DFT results

- ScInS3 [Fddd]: r²SCAN+rVV10 K<sub>0</sub> 60 GPa
- Ni3GaSn2 [P6/mmm]: r²SCAN volume 16.1 Å³/atom
- ThCu2Ge2 [I4/mmm]: r²SCAN formation energy per atom -0.52 eV/atom
- Cu<sub>2</sub>HgSiTe<sub>3</sub>Se [Cm], (110)-oriented surface: r²SCAN+rVV10 surface energy 0.49 J/m2
- La<sub>3</sub>SbSe<sub>6</sub> [Cmc2<sub>1</sub>]: an optimally tuned hybrid with spin-orbit coupling calculated electronic band gap 1.93 eV
- CoRu<sub>5</sub>Al<sub>6</sub> [Cmmm]: r²SCAN density 7.73 g/cm³, decomposition energy (negative if stable) 8 meV per atom, crystal binding energy relative to isolated atoms 5.49 eV/atom, Fermi-level density of states 0.72 per eV per atom
- ScHf<sub>2</sub>N<sub>3</sub> [P-3m1], S interstitial defect: r²SCAN (remark: with one N atom pushed out of its site) V(host + one S atom) − V(host) 23.5 Å³
- SnGeF6 [Fm-3m]: r²SCAN0 net spin moment 0.00 μB per atom
- La<sub>2</sub>Pd<sub>2</sub>Al [C2/c], (110)-oriented surface: r²SCAN surface energy 1.04 J/m2
- CrSi23O48 [P1]: r²SCAN (remark: the magnetic order is undecided) net spin moment 0.03 μB per atom
- CaTiTeO<sub>6</sub> [P312]: r²SCANh calculated E<sub>g</sub>^dir 4.39 eV, calculated band gap with SOC 4.07 eV, density 4.52 g/cm³, decomposition energy (negative if stable) -27 meV per atom
- Pd<sub>6</sub>Ag<sub>5</sub>Sb [Pmmm], (113)-oriented surface: RPBE RPBE adsorption energy of O 1.81 eV
- C15 YNi<sub>2</sub>: r²SCAN volume 15.1 Å³/atom; vs expt.: volume = 15.36 Å³/atom (diffraction)
- AgBiBr<sub>4</sub> [P2/c]: r²SCAN+rVV10 modulus of rigidity 8 GPa, Young's modulus of elasticity 23 GPa
- YPt<sub>2</sub>Si [Pnma], (101)-oriented surface: learned potential, on a structure that it relaxed and DFT didn't MLIP adsorption energy of H (MLIP-relaxed structure, no DFT relaxation) -0.53 eV
- V6SnAs [Pm-3]: r²SCAN density 7.39 g/cm³, decomposition energy (negative if stable) 38 meV per atom, crystal binding energy relative to isolated atoms 4.57 eV/atom, Fermi-level density of states 0.79 per eV per atom
- M'-LuTaO<sub>4</sub>: a search for hops corrected in HSE06 (with a learned potential, which alone relaxed some or all structures) HSE06 diffusion barrier for interstitial copper along the most favourable path 0.753 eV
- monoclinic AlNbO4 [C2/m]: r²SCAN volume 11.8 Å³/atom
- Sr<sub>3</sub>Tl<sub>2</sub>Sn [Cmmm], (131)-oriented surface: r²SCAN r2SCAN molecular adsorption energy of NH<sub>3</sub> -0.75 eV
- Ti<sub>4</sub>Ni<sub>2</sub>P<sub>3</sub> [Amm2], N interstitial defect: r²SCAN N–host binding energy for a single guest atom 0.23 eV, V(host + one N atom) − V(host) 5.7 Å³, change in total magnetic moment of the cell on adding one N atom 0.00 μ_B
- L12 AgAu<sub>3</sub> [Pm-3m]: r²SCAN modulus of rigidity 23 GPa, Young's modulus of elasticity 66 GPa
- Mg3Co2O7 [P2/c]: r²SCAN maximum magnetic moment on an individual atom 0.76 μ_B, μ<sub>0M</sub> 0.00 T, energy of the lowest non-ferromagnetic order relative to the ferromagnetic state -6 meV per magnetic atom
- Sr3Ga3TaSi2O14 [P321]: an estimate of Ce³⁺'s light (PBEsol ΔSCF and a learned potential's force constants, scaled to measurement) predicted energy of the 5d–4f luminescence of Ce³⁺ 3.43 eV
- YMo<sub>16</sub>O<sub>44</sub> [R-3]: r²SCAN calculated electronic band gap 0.00 eV
- Sr<sub>2</sub>Al<sub>2</sub>O<sub>5</sub> [Ima2], Be interstitial defect: the study of a defect (r²SCAN, against HSE06's band edges) defect formation energy (DFE) with E<sub>F</sub> at the center of the band gap, under defect-favoring growth conditions 0.14 eV, interstitial formation energy at mid-gap (elemental reference) -0.63 eV
- MnRu<sub>4</sub>Ga<sub>3</sub> [I4/mmm]: OFR2 (remark: the magnetic order is undecided) net spin moment 0.00 μB per atom
- HoTe3 [Cmcm], (010) surface: r²SCAN+rVV10 vacuum work function 4.95 eV
- Mg<sub>32</sub>Pt<sub>16</sub>GaSn<sub>15</sub> [Fmm2]: r²SCAN formation energy per atom -0.61 eV/atom
- Nd<sub>2</sub>Te [I4/mmm]: r²SCAN+rVV10 (remark: 4f moments left out) net spin moment 0.00 μB per atom
- NiPd<sub>3</sub>S<sub>4</sub> [P4<sub>2</sub>/m]: r²SCAN formation energy per atom -0.48 eV/atom
- Cu<sub>2</sub>CdGeTe<sub>2</sub>Se<sub>2</sub> [C2], Mg interstitial defect: the study of a defect (r²SCAN+rVV10, against HSE06's band edges) defect formation energy (DFE) with E<sub>F</sub> at the center of the band gap, under defect-favoring growth conditions 2.47 eV, interstitial formation energy at mid-gap (elemental reference) 0.01 eV
- Y4PtSe3 [Cmcm]: optB86b-vdW volume 23.3 Å³/atom